cubic indium(III) nitride, ε_biax = -2.4% in the (001) plane by rSCAN (remark: without LO-TO splitting) => highest zone-center phonon 488 cm-1 [observed: InN (F-43m): highest zone-centre phonon = 457 cm⁻¹ (film, Raman scattering)]
rhombohedral VTiCN in #160 by revPBE => volume 9.5 Å³/atom
Hf3MoN4 in Pmn21, +2.4% uniaxial strain along [001] by DFT (PBE) => computed band gap 0.00 eV
tetragonal perovskite strontium zirconium oxide by LAK (remark: doubtful: it includes the strain energy of another functional's geometry) => formation energy -3.64 eV/atom [observed: SrZrO3 (orthorhombic perovskite, Pnma): formation enthalpy = -1768 kJ/mol (powder, 298.15 K, emf third-law analysis combined with binary oxide data)]
In6As5N in P31m, +2.4% biaxial strain in the (0001) plane by DFT (LDA) => volume 25.9 Å³/atom
monoclinic Nb2TiWO8 in #8 by DFT (PBEsol) => volume 12.4 Å³/atom
wurtzite AlN in P63mc by DFT (PBEsol) => electron effective mass 0.30 m_e
tetragonal TiNbCN in #123 by DFT (PBEsol) => elastic Debye temperature 826.3 K
monoclinic ordered Sn0.5Si0.5O2 in #3 by SCAN (remark: doubtful: it includes the strain energy of another functional's geometry) => formation energy -2.22 eV/atom
monoclinic In2GeSiO7 in #8 by DFT (LDA) => computed band gap 2.15 eV
cubic CdCuAl4O8 in #216 by MACE-MPA-0 (machine-learned potential) => formation energy -2.49 eV/atom
rhombohedral LaNi3 in #166, pressurized to 12 GPa by DFT (PBEsol) => lattice constant a 4.846 Å, lattice constant c 23.97 Å, density 9.659 g/cm³, mean distance to the nearest neighbour 2.495 Å, mean distance from the Ni site to its first shell of neighbours 2.606 Å [observed: LaNi3 (R-3m) at ambient pressure: a = 5.086, c = 25.01 Å (diffraction)]